[MS2] half-Heusler MgPtSn, neutral vacant Mg site (VMg), 24-atom supercell, referenced to the pure elements (remark: doubtful: it includes the strain energy of another functional's geometry): ΔE_f = 2.5 eV
[AM05] Cl6LiNa2Tl in R3, no. 146, neutral Li-on-Tl antisite defect (LiTl), 40-atom supercell, referenced to the pure elements (remark: doubtful: it includes the strain energy of another functional's geometry): ΔE_f = 0.8 eV
[Stillinger-Weber (force field)] SSeZn2 in I-42d, no. 122: bulk modulus B = 84 GPa
[WC] BiGaGe2, film with its surfaces parallel to the (110) planes, thickness ≈ 8 Å: electronic density of states near the Fermi level (within about 0.2 eV) = 0.219 states/eV per atom
[r²SCAN] Ag2GePd6 in P-62m, no. 189, neutral Ge-on-Ag antisite defect (GeAg), 27-atom supercell: electronic density of states near the Fermi level (within about 0.4 eV) = 0.416 states/eV per atom
[r2SCAN+rVV10] CoFe5Ni4 in P4/mmm, no. 123, (110) surface, 5.2-Å-thick slab: work function = 4.7 eV
[GGA-PBEsol] AsCuMn in P4/nmm, no. 129: electronic density of states near the Fermi level (within about 0.4 eV) = 0.406 states/eV per atom, maximum site-projected spin moment = 2.983 Bohr magnetons; vs experiment: AsCuMn (tetragonal Cu2Sb type, P4/nmm): ordered moment = 3.6 μB (film, for Mn, 300 K, neutron diffraction)
[HSE] NiAg2Cu4 in I4mm, (100) surface, 4.1 Å film (remark: doubtful: the cells may differ in a second way, such as a distortion that only some of them made, so their differences needn't come from the stated change): work function = 4.1 eV
[HSE12s] FeNiZn2 in P4/mmm, no. 123, (110) surface, 7.4-Å-thick slab: electronic density of states near the Fermi level (within about 0.2 eV) = 0.345 states/eV per atom, DOS spin polarization near E_F = -21.39 %, maximum site-projected spin moment = 3.291 Bohr magnetons
[GGA-PBEsol] NiO4Te in Imma, no. 74, (110) surface, 8.5-Å-thick slab (remark: not the ground state; doubtful: the cell isn't fully relaxed): E_vac − E_CBM = 5.3 eV
[GGA-PBEsol] AuMg2Sr in Cmcm, no. 63: electronic density of states near the Fermi level (within about 0.2 eV) = 0.547 states/eV per atom, G_VRH = 20.46 GPa, modulus of elasticity (Hill average) = 52.33 GPa, isotropic Poisson ratio (VRH) = 0.279, longitudinal sound velocity v_l (polycrystalline) = 3.501 km/s, polycrystalline shear wave velocity = 1.940 km/s
[BLYP] AlIn2N3 in P-3m1, no. 164, (10-10) surface, 13.6-Å-thick slab (remark: doubtful: it includes the strain energy of another functional's geometry): E_surf = 1.2 J/m²
[r²SCAN] InNi5 in Cmmm, no. 65, (100) surface, 5.5-Å-thick slab (remark: doubtful): work function = 4.5 eV
[HSEsol] AuBaMg in P4/nmm, no. 129: calculated band gap = 0.0 eV
[RS-DDH] AgFSrTe in P4/nmm, no. 129, substitutional P on the Te site (PTe), on 1 of 8 sublattice sites (remark: doubtful): net magnetic moment of the simulation cell (spin only) = 1 Bohr magnetons
[rVV10] Mo3S3Se5V in P3m1, no. 156, substitutional Ti on the Mo site (Ti_Mo) (site 1 of 3), on 1 of 9 sublattice sites: electronic density of states near the Fermi level (within about 0.4 eV) = 0.390 states/eV per atom, DOS spin polarization near E_F = -14.47 %, maximum site-projected spin moment = 0.776 Bohr magnetons